DFT results

Compound; Space group; Case; Theory; Result; experimental value
tungsten; -; -; WC; mean Fermi velocity 8.124 10⁵ m/s; -
ThCN; C2/m; under biaxial strain of +1% in the (100) plane; r2SCAN; "lowest optical phonon at the zone centre (negative if imaginary) 93.22 cm⁻¹; mean electronic relative permittivity 6.538; long-wavelength refractive index (mean over directions) 2.557"; -
Ca2BiNbO6 (calcium bismuth niobium oxide); P4/mmm; -; MACE-MPA-0 (machine-learned potential); volume 15.2 Å³/atom; -
LaFe4P12; Im-3; -; LDA; volume 13.5 Å³/atom; volume 14.13 Å³/atom (diffraction)
CaCoO2; P4/mmm; +2% uniaxial strain along [100], other dimensions held; PBE; computed band gap 0.00 eV; -
PbHfO3; R3m; -1% biaxial strain in the (0001) plane; LDA; computed smallest direct gap 2.980 eV; unstrained PbHfO3 (perovskite, Pbam): band gap 3.4 eV (optical measurement)
Cs2Te3 (cesium telluride); Cmc2_1; sheared by +2.25% between the [100] and [010] axes; PBE+D3(BJ); hole mass (harmonic mean over directions) 1.042 m_e; -
Li3SrInTe4; P-43m; -; PBE; "elastic constant C44 7.01 GPa; Poisson's ratio (Hill average) 0.363; longitudinal speed of sound in a polycrystal 3.091 km/s; transverse speed of sound in a polycrystal 1.432 km/s; elastic Debye temperature 147.6 K"; -